First-principles data

compound; symmetry; case; theory; remark; theoretical band-gap energy [eV]; experimental value
(100) HfTiS4 surface; P21; 11.6 Å film; hybrid DFT (HSE06); -; 1.3; -
(11-20) Ru2IrCo surface; P-6m2; 4.0 Å film; HSEsol; -; 0.0; -
SrCuGe; P-6m2; (11-20) surface, 8.3 Å film; hybrid DFT (HSE06); -; 0.0; -
(110) manganese mononitride surface; I4/m; 10.5 Å film; hybrid DFT (HSE06); -; 0.0; -
(001) sodium acid fluoride surface; Pnnm; 10.3 Å film; DFT (LDA); -; 6.4; -
Au3CuSn3; R-3; -; HSEsol; -; 0.0; -
BaPtIn2; Cmcm; -; hybrid DFT (HSE06); -; 0.0; -
YAuAgIn; -; (110) film, about 10 Å thick, with Cd for the outermost Ag; hybrid DFT (HSE06); -; 0.0; -
(110) BeCN2 surface; I-42d; 5.4 Å film; hybrid DFT (HSE06); -; 6.2; -
ScBiS2; -; (010) surface slab, about 7 Å thick ({11-20} on the underlying hexagonal axes); hybrid DFT (HSE06); doubtful; 0.5; -
K2Mg2CuAgSe4; P-1; -; sX-LDA; -; 2.8; -
(10-10) LiRhSe2 surface; P-3m1; 6.5 Å film; hybrid DFT (HSE06); -; 0.7; -
(110) In2SeS surface; Pmn21; 7.6 Å film; HISS+SOC; -; 1.7; -
WMoS4; Cm; free-standing 2D crystal, 1 layer; PBEsol+DMFT; -; 1.7; WMoS4 (alloy, P63/mmc): optical gap = 1.87 eV (1 layer, reflectance contrast at room temperature)
Sc4CSe3; Cmmm; -; HISS; -; 0.0; -
(010) Au3GeSb surface; P-1; 12.4 Å film; DFT-PBEsol; -; 0.0; -